{"compound": "orthorhombic Cd₃ZnSeTe₃", "space_group": "Amm2", "method": "LAK", "remark": "doubtful: it includes the strain energy of another functional's geometry", "E_form [eV/atom]": -0.65}
{"compound": "orthorhombic Cr₅Nb", "space_group": "Cmmm", "method": "DFT (PBEsol)", "average volume per atom [Å3/atom]": 12.2}
{"compound": "orthorhombic Co₃NbTi₂", "space_group": "Amm2", "system": "5 GPa", "method": "DFT (PBEsol)", "average volume per atom [Å3/atom]": 12.9}
{"compound": "Ni3ZnO7", "space_group": "R-3", "system": "+1% biaxial strain in the (0001) plane", "method": "DFT (r2SCAN)", "remark": "doubtful", "hole eff. mass (directional harmonic avg.) [m_0]": 5.273}
{"compound": "monoclinic Cd₅SSeTe₃", "space_group": "Cm", "method": "hybrid DFT (HSE06)", "average volume per atom [Å3/atom]": 31.8}
{"compound": "tetragonal Al₄Nb₂Lu", "space_group": "I4/mmm", "method": "optB88-vdW", "DOS within ~0.2 eV of E_F [states/eV per atom]": 0.491}
{"compound": "tetragonal CdPbS₂", "space_group": "I-42d", "method": "SCAN", "remark": "doubtful: it includes the strain energy of another functional's geometry", "E_form [eV/atom]": -0.56}
{"compound": "orthorhombic Pd₃S", "space_group": "Cmcm", "system": "biaxially strained by -1% in the (010) plane", "method": "DFT (r2SCAN)", "average volume per atom [Å3/atom]": 15.6}
{"compound": "tetragonal FeSc₂Mg", "space_group": "P4/mmm", "system": "biaxially strained by +2% in the (001) plane", "method": "TM", "remark": "doubtful", "mean magnitude of the group velocity on the Fermi surface [10⁵ m/s]": 3.047, "strain energy E_s [meV/atom]": 6.819}
{"compound": "Mg3ZnN2O", "space_group": "P4/mmm", "method": "hybrid DFT (HSE06)", "remark": "without LO-TO splitting", "top zone-centre optical mode [cm^-1]": 752}
{"compound": "cubic NbTaCs₆Po₈", "space_group": "P-43m", "method": "DFT (PBEsol)", "CBM effective mass [m_0]": 0.78}
{"compound": "tetragonal CoTa", "space_group": "P4/mmm", "method": "DFT (PBEsol)", "remark": "not the ground state", "magnetization M [μB/atom]": 0.83}
{"compound": "trigonal SnSi₅CGe₅", "space_group": "P3m1", "method": "DFT (PBEsol)", "average volume per atom [Å3/atom]": 20.4}
{"compound": "famatinite-type Cu₃SbSe₄", "method": "vdW-DF2", "E_form [eV/atom]": -0.22, "measured": "formation enthalpy = -178 kJ/mol (at 298 K, by electromotive force measurements)"}
{"compound": "monoclinic C₄H₁₀F₄PbS₂", "space_group": "P2₁/c", "method": "GW (G₀W₀@r2SCAN)", "calculated VBM–CBM gap [eV]": 5.14}
{"compound": "orthorhombic Zn₃HgBeSe₅", "space_group": "C222", "system": "C2-ordered, unlike-pair fraction 40%", "method": "DFT (PBEsol)", "CBM effective mass [m_0]": 0.09}
{"compound": "rhombohedral WHfCSi", "space_group": "R3m", "method": "MACE-MPA-0 (machine-learned potential)", "average volume per atom [Å3/atom]": 14.0}
{"compound": "tetragonal Ir₂CoFe₁₃", "space_group": "P4/mmm", "method": "MACE-MPA-0 (machine-learned potential)", "C44 [GPa]": 126.0, "polycrystalline Poisson's ratio ν (Hill average)": 0.309, "v_L (polycrystal) [km/s]": 5.725, "speed of sound (shear waves, polycrystal) [km/s]": 3.007, "Debye characteristic temperature from elastic data [K]": 433.5}
{"compound": "tetragonal AlB₄N₅", "space_group": "I-4", "system": "+3% [001] uniaxial strain, lateral dimensions fixed", "method": "hybrid DFT (HSE06)", "average nearest-neighbor distance [Å]": 1.603, "minimum first-shell distance around N [Å]": 1.571, "maximum distance from N to its first-shell neighbors [Å]": 1.632}
{"compound": "C14H14N4O4", "space_group": "P-1", "system": "+4.5% biaxial strain in the (100) plane", "method": "DD-PBE0", "calculated VBM–CBM gap [eV]": 5.00}
{"compound": "monoclinic Pb₃Pt₃STe₅", "space_group": "Cm", "method": "DFT (r2SCAN)", "average volume per atom [Å3/atom]": 29.3}
{"compound": "CS2", "space_group": "Cmce", "system": "-2.4% biaxial strain in the (001) plane, other dimensions held", "method": "rVV10", "strong-absorption onset (α = 10 μm⁻¹) [eV]": 2.810, "spectral reflectance at 589 nm [%]": 23.07, "refractive index at 589 nm": 2.849, "extinction coefficient at 589 nm": 0.000, "refractive index at 193 nm": 1.767, "extinction coefficient at 193 nm": 0.269}
{"compound": "AlB2-type CrB₂", "system": "biaxially strained by +1% in the (0001) plane", "method": "vdW-DF2", "magnetization M [μB/atom]": 0.41}
{"compound": "monoclinic TaNbAsBi", "space_group": "Cm", "method": "DFT (r2SCAN)", "average of the 6 shortest interatomic distances from the Bi site [Å]": 2.900}
{"compound": "cubic Co₂NbSb", "space_group": "Fm-3m", "method": "DFT (r2SCAN)", "magnetization M [μB/atom]": 0.99}
{"compound": "tetragonal Rh₂CrAg", "space_group": "P4/mmm", "method": "r2SCAN-L", "E_form [eV/atom]": 0.07}
{"compound": "monoclinic RuOsLi₂F₁₂", "space_group": "C2", "method": "SevenNet-0 (machine-learned potential)", "average volume per atom [Å3/atom]": 13.0}
{"compound": "orthorhombic YCa₃NP₂", "space_group": "Immm", "system": "ε_[001] = -0.75%, uniaxial", "method": "hybrid DFT (HSE06)", "calculated VBM–CBM gap [eV]": 1.36}
{"compound": "SrO2", "space_group": "Pnma", "method": "DFT (PBEsol)", "calculated smallest valence-to-conduction band gap at the same k-point [eV]": 2.887}
{"compound": "monoclinic RuPbO₃", "space_group": "P2₁/m", "system": "4 GPa", "method": "mTASK", "calculated smallest valence-to-conduction band gap at the same k-point [eV]": 0.782}
{"compound": "cubic Ru₂CoSb", "space_group": "Fm-3m", "method": "DFT (PBEsol)", "magnetization M [μB/atom]": 0.68}
{"compound": "Zr2NbS3Te3", "space_group": "P3m1", "method": "rev-vdW-DF2", "DOS within ~0.2 eV of E_F [states/eV per atom]": 0.589}